Simulation summary

[r²SCAN] GaAl5PAs5 (P3m1), (0001) plane strained biaxially by -2.25%: calculated band gap E_g = 0.0 eV
[PBEsol] CdHg4SSe4 (Imm2): calculated band gap E_g = 0.0 eV
[PBE] ZrRuSi4 (Amm2): calculated band gap E_g = 0.0 eV
[PBE] HfZrSi2O8 (I-4m2), at 20 GPa: calculated band gap E_g = 5.1 eV
[PBEsol] CdZn3O4 (P3m1), same cell size and shape as MgZn3O4: calculated band gap E_g = 0.0 eV [expt.: CdZn3O4 (alloy, P63mc): band gap 2.46 eV (film, near-band-edge luminescence)]
[rSCAN] tetragonal BaC2 (I4/mmm): calculated band gap E_g = 1.9 eV
[TPSS] HfNbSi2 (R-3m): calculated band gap E_g = 0.0 eV
[GW (G0W0@PBEsol)] LaNbO4 (Cmmm): calculated band gap E_g = 3.4 eV [expt.: LaNbO4 (monoclinic fergusonite, C2/c): band gap 4.35 eV (powder, UV-vis diffuse reflectance)]
[PBE] GaC6 (P6/mmm): calculated band gap E_g = 0.0 eV
[r²SCAN] IrNiCu2Al4 (Pmmm): calculated band gap E_g = 0.0 eV
[HSE06@PBE] thortveitite-type In2Ge2O7 (C2/m), -1.6% uniaxial strain along [100]: calculated band gap E_g = 3.5 eV [expt.: unstrained In2Ge2O7 (C2/m): band gap 4.43 eV]
[PBE] Na2ZnTe2 (P21/c): calculated band gap E_g = 1.7 eV
[r²SCANh] NaNiO2 (P-1), on the lattice of NaMnO2: calculated band gap E_g = 1.7 eV
[PBEsol] Ba2ZnBi2 (Ibam) (remark: doubtful: the gap is so narrow that the bands may be crossed or inverted): calculated band gap E_g = 0.1 eV
[WC] BiSbSe2Te, nanosheet: calculated band gap E_g = 0.8 eV
[LDA] WMoO6, nanosheet (remark: doubtful: the gap is so narrow that the bands may be crossed or inverted): calculated band gap E_g = 0.0 eV
[HSE06] wurtzite SiGe, +2.4% [11-20] uniaxial strain (remark: doubtful: the step to a band edge, which was taken from another method's bands, may not hold here): calculated band gap E_g = 0.7 eV [expt.: Si0.5Ge0.5 (alloy, amorphous): optical gap 1.45 eV (film, hydrogenated a-Si,Ge:H, about 50 at.% Ge, glow discharge, Tauc plot)]
[rev-vdW-DF2] MnBr2 (C2/m): calculated band gap E_g = 1.5 eV [expt.: MnBr2 (P-3m1): band gap 5.1 eV (film, 2 layers, 1.7 K, scanning tunnelling spectroscopy)]
[GLLB-SC] BaSrTi2O6 (P4/mmm), (100) plane strained biaxially by +2.4%: calculated band gap E_g = 3.6 eV [expt.: Ba0.5Sr0.5TiO3 (alloy, Pm-3m): optical gap 3.2 eV (film, spin-coated at 8000 rpm on Si, annealed at 850 C, Tauc plot from reflectance)]
[r²SCAN] CuInP2Se6, nanosheet, uniaxial strain ε_xx = -2%, x ∥ shortest lattice vector (remark: doubtful: the cell may not be fully relaxed): calculated band gap E_g = 0.9 eV
[r²SCAN] Cd2ZnS2Se (P3m1), uniaxially strained by +3.6% along [11-20], zero transverse strain: calculated band gap E_g = 1.3 eV
[optB88-vdW] δ-HfN, (001) plane strained biaxially by +2.4%: calculated band gap E_g = 0.0 eV [expt.: unstrained HfN (Fm-3m): band gap 0 eV (a metal, no gap)]
[LDA] CrMn2AlN (P4/mmm), same cell size and shape as CrMn2GaN: calculated band gap E_g = 0.0 eV
[WC] PbTaTe3 (P63/mmc), 1 GPa: calculated band gap E_g = 0.0 eV